DFT results

intermetallic ScGa₂ (Imma)
functional: r²SCAN
bulk modulus: 90 GPa

Cd₂SeO₅ (C2/c)
functional: r²SCAN
formation energy: -0.95 eV per atom

Ca2CdAs2 (Cmc21)
functional: HSE06+D3
theoretical band gap: 1.49 eV
measured: band gap = 1.0 eV (UV/vis absorption)

intermetallic Mg₂Pt₂Ga (01-11) surface (P-3m1), slab: large
functional: the study of adsorption in BEEF-vdW (on RPBE's structures)
spread of the adsorption energy of H over BEEF-vdW's ensemble: 0.12 eV
spread of the adsorption energy of CO over BEEF-vdW's ensemble: 0.17 eV
spread of the adsorption energy of H less that of CO over BEEF-vdW's ensemble: 0.07 eV

rhenium carbide (Re₂C) (Pbcn)
functional: r²SCAN
remark: with most of the surface rearranged
elongation of the equilibrium shape: 1.04
flatness of the equilibrium shape: 1.09
share of the equilibrium shape on its main form of face: 40 %
mean surface energy of the equilibrium shape: 2.25 J/m²
formation energy of a 5 nm particle: 0.519 eV per atom
sphericity of the equilibrium shape: 0.95

θ-Fe₄Al₁₃ (001) surface (C2/m)
functional: r²SCAN
remark: on the first side of (001), next to Al
energy of CO2's fragments side by side in r2SCAN: -1.99 eV

ordered HgTe₀.₂₅Se₀.₇₅ (Pmm2)
functional: r2SCAN with spin-orbit coupling
band gap by r2SCAN with spin-orbit coupling: 0.03 eV

lutetium vanadium oxide (LuVO₃) (Pnma)
functional: r2SCANh
formation energy: -3.38 eV per atom

yttrium manganese tungsten oxide (YMnW₂O₈) (P-1)
functional: r2SCAN+U
shear modulus: 52 GPa
Young's modulus: 139 GPa

strontium copper oxide (SrCu₂O₂) (I4₁/amd)
functional: HSEsol
magnetic moment: 0.00 μB per atom

YSiO (P4/nmm)
functional: r²SCAN
volume: 17.9 Å³ per atom

L12 FeNi3 (Pm-3m)
functional: r²SCAN
volume: 10.8 Å³ per atom
measured: volume = 11.14 Å³/atom (diffraction)

La₇InTa₈O₈N₁₆ (Cm)
functional: HSE06
theoretical band gap: 2.22 eV

Na₂CN₂ (C2/m)
functional: HSE06
theoretical least direct gap: 4.86 eV

Li₃PS₄ (I-42m)
functional: HSE06
theoretical band gap: 4.04 eV

strontium tantalum oxide (Sr₄Ta₂O₉) (P-3c1)
functional: HSE06
theoretical band gap: 5.82 eV
measured: Sr4Ta2O9 (cubic): band gap = 4.81 eV (powder)